Computed values

With r2SCAN+rVV10, we obtain for a sheet of Pb3Ge5S3Se5 a CBM effective mass of 0.54 m_0.
Calculations on InBPSb (P3m1) with LAK (remark: doubtful: it includes the strain energy of another functional's geometry) yield a formation energy from the elements of 0.14 eV per atom.
With PBEsol, we obtain for barium zirconium niobium oxide (Ba3ZrNb2O9) (P-3m1, No. 164) (remark: without LO-TO splitting) a highest Γ-point phonon frequency of 713 1/cm.
With PBE, we obtain for barium copper iron phosphide (Ba2CuFe2P4) (Ibam, No. 72) a lattice parameter a of 11.55 angstrom, a b-axis lattice constant of 12.06 angstrom and a length of lattice vector c of 5.492 angstrom.
With PBE+U, we obtain for strontium manganese nickel oxide (SrMn3Ni4O12) (Im-3, No. 204) an average volume per atom of 10.2 Å³/atom.
With vdW-DF-cx, we obtain for h-BN (P63/mmc) an average volume per atom of 8.8 Å³/atom. In the lab, it shows a volume of 9.04 Å³/atom (diffraction).
Calculations on aluminum oxide (Al2O3) (R-3, No. 148) with CHGNet 0.3.0 (machine-learned potential) yield an average volume per atom of 9.2 Å³/atom. In the lab, Al2O3 (R-3c) shows a volume of 8.47 Å³/atom (300 K, diffraction).
With r2SCAN, we obtain for AlAs2B (R3m, No. 160) (+3% uniaxial deformation along [0001]) (remark: without LO-TO splitting) a highest Γ-point phonon frequency of 604 1/cm.
With PBEsol, we obtain for B2 AlRu (Pm-3m, No. 221) (-1.5% equibiaxial strain in (111)) (remark: without LO-TO splitting) a highest Γ-point phonon frequency of 347 1/cm.
With PBEsol, we obtain for AsGa3PSb (P3m1, No. 156) (-1.5% equibiaxial strain in (0001)) a strain perpendicular to the (0001) plane of 0.720 %.
With PBEsol, we obtain for Ca2GaPb intermetallic (Amm2, No. 38) an average volume per atom of 28.3 Å³/atom.
Calculations on Ge4SSeTe2 (Pm, No. 6) (applied [100]–[010] shear of +3.38%) with LDA yield a theoretical minimum direct energy gap of 0.459 eV.
With HSE06@PBE, we obtain for tantalum oxide (Ta2O5) (Pbam, No. 55) a theoretical minimum direct energy gap of 4.827 eV. In the lab, Ta2O5 (Amm2) shows a band gap of 4.0 eV (powder, diffuse reflectance).
Calculations on KCo4In2 (I4/mcm) with PBE yield a lattice parameter a of 8.379 angstrom and a length of lattice vector c of 7.514 angstrom.
With PBE, we obtain for ordered Si0.125Ge0.875 (Cm, No. 8) (+1% equibiaxial strain in (010)) an electronic density of states near the Fermi level (within about 0.2 eV) of 0.028 states/eV per atom, an elastic strain energy of 2.135 meV per atom and an average of the two in-plane principal stresses (tension taken as positive) of 1.461 GPa.
Calculations on BaO2 (Pnma) with PET-MAD-S 1.6 (machine-learned potential) yield an average volume per atom of 16.6 Å³/atom. When BaO2 (I4/mmm) is measured, the volume is 16.33 Å³/atom (diffraction).